LiCu2 (P-3m1) by PET-OMAD-S (machine-learned potential) => bulk modulus 86 GPa
Fe-Mn-Ni compound Fe2MnNi (P2/m, monoclinic) by SevenNet-l3i5 (machine-learned potential) => bulk modulus 301 GPa
Ti3Co3Ge2Si (P-6) by PET-OMat-S (machine-learned potential) => bulk modulus 168 GPa
WNb (Pm-3m) by PBE => bulk modulus 234 GPa
platinum chromium oxide PtCrO2 (C2/m, monoclinic) by PET-OMat-S (machine-learned potential) (remark: doubtful) => bulk modulus 182 GPa
cubic niobium nitride by PBEsol => bulk modulus 336 GPa; vs lab value: bulk modulus 348 GPa
MgHgS2 (R3m) by LDA => bulk modulus 61 GPa
scandium indium nitride Sc3In2N5 (R-3m, rhombohedral) by PET-OMAD-S (machine-learned potential) => bulk modulus 190 GPa
vanadium cobalt silicide VCoSi2 (P4/mmm, tetragonal) by PET-OMat-S (machine-learned potential) => bulk modulus 181 GPa
Fe-Pt-Ni compound Fe4PtNi2 (R-3m, rhombohedral) by EAM (force field) => bulk modulus 186 GPa
K2CuAsCl6 (Fm-3m, cubic) by SevenNet-l3i5 (machine-learned potential) => bulk modulus 32 GPa
PbSiGe2 (P3m1) by MACE-MPA-0 (machine-learned potential) => bulk modulus 55 GPa